{"formula": "NbScAs", "sg": "#129", "xc": "PET-OMAD-S (machine-learned potential)", "C11 [GPa]": 133.2, "C12 [GPa]": 152.3, "C13 [GPa]": 77.20, "C33 [GPa]": 230.0, "C44 [GPa]": 59.68}
{"formula": "LiNa5TePo2", "sg": "#44", "xc": "DFT (r2SCAN)", "volumetric mass density [g/cm³]": 3.812, "mean nearest-neighbour (NN) spacing [angstrom]": 3.086, "cell parameter a [angstrom]": 5.164, "unit cell dimension b [angstrom]": 15.43, "cell parameter along the c axis [angstrom]": 7.295, "mean nearest-neighbour (NN) distance of sodium for a coordination number of 4 [angstrom]": 3.176}
{"formula": "Al5P2AsBi2", "sg": "#119", "xc": "DFT (r2SCAN)", "atomic volume [Å³/atom]": 25.1}
{"formula": "In3Sc2La", "sg": "#123", "xc": "DFT (PBEsol)", "C33 [GPa]": 90.73, "C44 [GPa]": 56.35, "Poisson's ratio (Voigt–Reuss–Hill average)": 0.316}
{"formula": "Sc2Se", "sg": "#139", "xc": "HISS", "density of states within about 0.2 eV of the Fermi energy [states/eV per atom]": 0.629}
{"formula": "CaMgPH", "sg": "R-3m", "case": "+2% biaxial strain in the (11-20) plane, other dimensions held", "xc": "DFT (r2SCAN)", "strain energy per atom [meV per atom]": 5.602, "average in-plane stress (tensile positive) [GPa]": 2.320}
{"formula": "PdF4", "sg": "Fdd2", "xc": "DFT (r2SCAN)", "cell parameter a [angstrom]": 9.153, "unit cell dimension b [angstrom]": 9.431, "volumetric mass density [g/cm³]": 4.847, "mean nearest-neighbour (NN) spacing [angstrom]": 1.884, "measured": "a = 9.37 Å (296 K, X-ray powder diffraction, on the paper's own axes)"}
{"formula": "Cd4Pd2GaAl", "sg": "P-6m2", "case": "on the lattice of Mg4Pd2GaAl", "xc": "r2SCAN-L", "density of states within about 0.2 eV of the Fermi energy [states/eV per atom]": 0.227}
{"formula": "MnScLi2Se4", "sg": "#10", "xc": "DFT (LDA)", "total magnetic moment per atom [μB per atom]": 0.50}
{"formula": "NaLaRuH6", "sg": "F-43m", "case": "+2.25% shear strain between [001] and [110]", "xc": "LAK", "theoretical minimum direct energy gap [eV]": 2.957}
{"formula": "VMgPO2F8", "sg": "#8", "xc": "r2SCAN+D3(BJ)", "volumetric mass density [g/cm³]": 2.786, "mean nearest-neighbour (NN) spacing [angstrom]": 1.675, "unit cell dimension b [angstrom]": 6.136, "β angle of the conventional unit cell [deg]": 118.7, "mean distance between the P site and its first-shell neighbors [angstrom]": 1.444}
{"formula": "Ta4Pt", "sg": "Fmmm", "xc": "PET-OMAD-S (machine-learned potential)", "remark": "without LO-TO splitting", "highest optical phonon frequency at Γ [cm-1]": 171}
{"formula": "Ti3N4 (trititanium tetranitride)", "sg": "#166", "xc": "DFT (LDA)", "C44 [GPa]": 123.5, "Poisson's ratio (Voigt–Reuss–Hill average)": 0.344, "polycrystalline longitudinal sound velocity [km s⁻¹]": 8.559, "speed of sound (shear waves, polycrystal) [km s⁻¹]": 4.170, "θD^el [K]": 657.8}
{"formula": "Sn2Zr", "sg": "#140", "case": "on the lattice of NbSn2", "xc": "DFT (PBEsol)", "density of states within about 0.2 eV of the Fermi energy [states/eV per atom]": 0.790}
{"formula": "PdWNbZr", "sg": "#71", "xc": "optB88-vdW", "theoretical VBM–CBM gap [eV]": 0.00}
{"formula": "Zn5MgS5Se", "sg": "#156", "xc": "DFT (PBEsol)", "remark": "doubtful", "phonon thermal conductivity along the c-axis at room temperature [W/m·K]": 8.104}